DFT results

Compound; Symmetry; Case; Functional; Remark; Result; lab value
Al2TiLaO6; R32; -; MACE-MPA-0 (machine-learned potential); -; energy of formation -3.10 eV/atom; -
B2 MoW; -; -; EAM (force field); -; energy relative to the P21/m structure 12.05 meV/atom; -
antifluorite SnMg2; Fm-3m; -; DFT (PBEsol); -; bulk modulus 44 GPa; bulk modulus 41.3 GPa (Voigt average from measured stiffnesses)
TaMo3S5Se3; P3m1; +1% biaxial strain in the (0001) plane; DFT-LDA; -; net moment 0.00 μB/atom; -
Hg3NiY10; P6_3/mmc; -; DFT (PBE); -; energy of formation -0.34 eV/atom; -
Sc2GeSb2Se7; P-3m1; -1.5% biaxial strain in the (0001) plane; rev-vdW-DF2; -; mean electron mass 0.75 m_e; -
Hf2N2S; P-3m1; -; DFT (PBE); -; static permittivity 24.5; -
TiSiC2; P3m1; -; r2SCAN meta-GGA; -; volume 11.7 Å³/atom; -
MoO2; -; sheet; RPBE; -; ionization energy 6.58 eV; -
SnZrBa2O6; P4/mmm; +2.4% biaxial strain in the (110) plane; DFT (PBEsol); without LO-TO splitting; top optical phonon 744 cm-1; -
InScO3; R3c; -4.5% biaxial strain in the (0001) plane; PET-OMAD-S (machine-learned potential); -; volume 11.7 Å³/atom; -
brookite TiO2; -; -; Buckingham (force field); -; volume 10.6 Å³/atom; volume 10.72 Å³/atom (diffraction)